crystal; symmetry; case; functional; remark; result; experimental value
LiGaSe2; Pna21; Sb substituting for Se (site 1 of 2), 1 in 16; PBEsol+D3(BJ); doubtful: it includes the strain energy of another functional's geometry; substitution energy 2.49 eV; -
disodium peroxide; P31m; P_O center (site 1 of 2), site fraction 1/18; DFT-PBEsol; -; "net spin moment of the cell 1 μB; largest spin moment on one atom 0.156 μB"; -
MnAu4; I4/m; -; DFT-PBEsol; -; "density of states within about 0.2 eV of the Fermi level 0.306 states/eV per atom; spin polarisation near the Fermi level -5.06 %; largest spin moment on one atom 3.873 μB"; ordered moment 4.15 μB (for Mn, ordered alloy)
V2RuFe; P4/mmm; (110) surface, 4.1 Å film; DFT-PBE; doubtful; work function 4.25 eV; -
LuThAl6; P-6m2; -; DFT-PBEsol; doubtful; energy of mixing from ThAl3 and LuAl3 in the P63/mmc structure 17.78 meV/atom; -
NaCl-type yttrium monoarsenide; -; -; DFT-PBEsol; -; volume 23.8 Å³/atom; volume 24.21 Å³/atom (diffraction)
boron nitride; Fmm2; two-dimensional (2D) nanosheet, 2L; DFT (r2SCAN); -; hole mass (harmonic mean over directions) 0.692 m_e; -
Ga3AlN2P2; Cm; neutral Al vacancy, 32-atom cell; r2SCAN+D3(BJ)-ATM; -; "net spin moment of the cell 1 μB; largest spin moment on one atom 0.310 μB"; -
SrCdGeTe4; P-42m; (100) surface, 21.0 Å film; PBEsol+D3; doubtful: it includes the strain energy of another functional's geometry; surface energy 0.40 J/m2; -
Ti2GaAl (1 1 0); Pmmm; t_film = 6.9 Å; DFT-PBEsol; -; "mean distance to the nearest neighbour 2.730 Å; distance between the film's outermost nuclei 4.777 Å; shortest distance between two atoms 2.701 Å"; -
TiNiSi4; R-3m; -; DFT-PBEsol; -; volume 14.4 Å³/atom; -
zinc-blende tin monocarbide; -; -; DFT-PBEsol; -; calculated band gap 0.78 eV; -
copper; -; thin film exposing the (0001) face, film thickness ~14 Å; DFT-PBEsol; -; work function 4.97 eV; -
CoNiSi4 (11-20); R-3m; t_film = 5.7 Å; DFT-PBE; doubtful: it includes the strain energy of another functional's geometry; surface energy 1.59 J/m2; -
Cd4Se3S; P-43m; -; DFT-PBEsol; -; volume 27.3 Å³/atom; -
Pt2GeSi (0 1 0); Pmc2_1; t_film = 18.3 Å; DFT-PBE; -; work function 4.61 eV; -
HfTiSi2O8; Imm2; -; DFT-PBE; -; hole mass (harmonic mean over directions) 1.701 m_e; -
hafnium(IV) sulfide; -; two-dimensional (2D) nanosheet; DFT (LDA); doubtful; calculated band gap 1.09 eV; -
sodium yttrium sulfide; R-3m; V_Y^0 center, 28 atoms/cell; mBJ; -; "net spin moment of the cell 3 μB; largest spin moment on one atom 0.364 μB"; -
In2Ga (0 1 0); Fmmm; t_film = 11.9 Å; DFT-PBEsol; -; surface energy 0.47 J/m2; -
SnGeS2Se2; C2/m; -; PET-MAD-S 1.6+D3(BJ) (machine-learned potential); without LO-TO splitting; highest zone-center phonon 342 cm-1; -
In2GaAs3 (11-20); P3m1; t_film = 6.3 Å; DFT (LDA); -; ionization potential 5.05 eV; -
lithium niobite; P6_3/mmc; N_O center, site fraction 1/16; DFT (r2SCAN); -; "lattice constant a 2.919 Å; lattice constant c 10.40 Å; mean distance from the doped site to its 6 nearest neighbours 2.096 Å; change in volume per atom 0.750 %"; -
FeB-type titanium monosilicide (0 0 1); -; t_film = 5.0 Å; DFT (r2SCAN); doubtful: it includes the strain energy of another functional's geometry; surface energy 2.53 J/m2; -